Simulation summary

IrRh7 in Fm-3m
functional: HSE06 hybrid DFT
remark: without LO-TO splitting
top optical phonon: 244 cm-1

Zr2Hf2Ge3 in C2/m
functional: PET-OMAD-S (machine-learned potential)
remark: without LO-TO splitting
top optical phonon: 269 cm-1

zinc-blende GaSb in F-43m, -0.8% biaxial strain in the (001) plane
functional: DFT (PBEsol)
remark: doubtful: differences from other cells or methods may come from unequal k-meshes, smearings or other settings; without LO-TO splitting
top optical phonon: 223 cm-1
measured: unstrained GaSb (zinc blende, F-43m): highest zone-centre phonon = 225.6 cm⁻¹ (Raman scattering)

RhCd3Cu4 in I4/mmm
functional: MACE-MPA-0 (machine-learned potential)
remark: without LO-TO splitting
top optical phonon: 189 cm-1

V7InN2 in P4/mmm
functional: MACE-MPA-0 (machine-learned potential)
remark: without LO-TO splitting
top optical phonon: 684 cm-1

C10H16N4O4 in P21/c, at 1 GPa
functional: rVV10
remark: without LO-TO splitting
top optical phonon: 3122 cm-1

In2MoWN6 in R3
functional: DFT (PBEsol)
remark: without LO-TO splitting
top optical phonon: 911 cm-1

B2 ScCu in Pm-3m
functional: r2SCAN meta-GGA
remark: without LO-TO splitting
top optical phonon: 191 cm-1

Zr2Nb5 in I4/mmm
functional: SevenNet-0 (machine-learned potential)
remark: without LO-TO splitting
top optical phonon: 169 cm-1

LaY4 in I4/m
functional: DFT (PBEsol)
remark: without LO-TO splitting
top optical phonon: 129 cm-1

CdZn3SeTe3 in Amm2
functional: DFT (PBEsol)
remark: without LO-TO splitting
top optical phonon: 183 cm-1

Li4LuSc3Te8 in C2/m
functional: DFT (PBEsol)
remark: without LO-TO splitting
top optical phonon: 321 cm-1